DFT results

Within GGA-PBE, cubic tungsten carbide (non-spin-polarized) is found to have an atomic volume of 10.5 Å3/atom. In the lab, WC (P-6m2) shows a volume of 10.38 Å³/atom (300 K, diffraction).
Within r²SCAN, cubic As<sub>3</sub>Mn<sub>4</sub>Ni<sub>4</sub>Sn (P-43m) is found to have a maximum magnetic moment on an individual atom of 3.77 μ_B, a magnetization of 0.98 T, a magnitude of the spin polarisation of the Fermi-level density of states of 53 % and a lowest energy among non-FM spin configurations, referenced to FM of 144 meV per magnetic atom.
Within r²SCAN+U, trigonal AgBaO<sub>4</sub>V (P-3m1) is found to have a calculated E<sub>g</sub>^dir of 3.09 eV.
Within HSE, NaZrAsS (R3m) is found to have a calculated E<sub>g</sub>^dir of 1.62 eV, a ρ<sub>calc</sub> of 4.20 g/cc and an E<sub>hull</sub> (compound itself excluded from the hull) of 62 meV/atom.
trigonal Cs<sub>3</sub>Mo<sub>2</sub>O<sub>8</sub>Tl (P-3m1) was studied in r²SCAN, where its high-frequency dielectric constant ε<sub>∞</sub> (r2SCAN) equals 2.98.
Within r²SCAN+rVV10, monoclinic AuBiSe<sub>2</sub> (C2/m) (non-spin-polarized) is found to have a ρ<sub>calc</sub> of 9.74 g/cc, a cohesive energy of 3.08 eV per atom and a DOS at E<sub>F</sub> of 0.168 per eV per atom.
Within r²SCAN, tetragonal CaGe<sub>2</sub>Pd<sub>2</sub> (I4/mmm) is found to have an atomic volume of 18.8 Å3/atom.
orthorhombic Fe<sub>2</sub>LuSi<sub>2</sub> (Pbcm) was studied in r²SCAN, where its elastic shear modulus equals 104 GPa and its Young's modulus E equals 248 GPa.
tetragonal AuFe<sub>2</sub>NiPd<sub>4</sub> (P4/mmm) was studied in r²SCAN, where its atomic volume equals 14.2 Å3/atom.
orthorhombic Ba<sub>2</sub>Zn<sub>3</sub> (Fdd2) was studied in r²SCAN, where its enthalpy of formation equals -0.14 eV per atom.
Within r²SCAN+rVV10, BiSc2S3Br3 (P21/m) is found to have an atomic volume of 27.2 Å3/atom.
a cubic AlLa<sub>3</sub>(211) slab (Pm-3m) was studied in r²SCAN, where its γ<sub>surf</sub> equals 0.90 J/m^2.
tetragonal SnTeTh (P4/nmm) was studied in r²SCAN, where its incompressibility equals 75 GPa.
Within GGA-PBE, Gd4Mg3Ag9 (Pm-3m) is found to have a calculated energy band gap of 0.00 eV.
rhombohedral F<sub>3</sub>LiV (R3c) was studied in r²SCAN+U, where its calculated energy band gap equals 2.69 eV.
monoclinic Cs<sub>4</sub>Ni<sub>3</sub>O<sub>8</sub>Pt (Cm) was studied in r²SCAN (remark: the magnetic order is undecided), where its magnetization M equals 0.00 μ_B/atom.
Within r²SCAN, tetragonal Al<sub>10</sub>Ir<sub>3</sub>Os<sub>3</sub>Re<sub>4</sub> (P4mm) is found to have a magnetization M of 0.00 μ_B/atom.
rhombohedral BiLaTe<sub>3</sub> (R3m) was studied in GGA-PBE, where its ρ<sub>calc</sub> equals 6.27 g/cc, its E<sub>hull</sub> (compound itself excluded from the hull) equals 73 meV/atom and its cohesive energy equals 3.65 eV per atom.
Within r²SCAN+U, Co4U2O9 (P3c1) is found to have a magnetization M of 0.00 μ_B/atom.
Within r²SCAN, tetragonal Ca<sub>3</sub>Cu<sub>2</sub>F<sub>2</sub>O<sub>4</sub> (I4/mmm) is found to have a ρ<sub>calc</sub> of 4.35 g/cc, an E<sub>hull</sub> (compound itself excluded from the hull) of 9 meV/atom and a cohesive energy of 5.08 eV per atom.
Within r²SCAN, HfTaO3N (P21) is found to have an enthalpy of formation of -2.94 eV per atom.
cubic Ag<sub>3</sub>CaPS (F-43m) was studied in r²SCAN+rVV10, where its ρ<sub>calc</sub> equals 5.98 g/cc and its cohesive energy equals 3.61 eV per atom.
tetragonal O<sub>4</sub>PbZr (I4<sub>1</sub>/a) was studied in r²SCAN, where its enthalpy of formation equals -2.31 eV per atom.
Ag2NiCl4 (Cmmm) was studied in GGA-PBE, where its ρ<sub>calc</sub> equals 4.17 g/cc, its E<sub>hull</sub> (compound itself excluded from the hull) equals 31 meV/atom and its cohesive energy equals 2.75 eV per atom.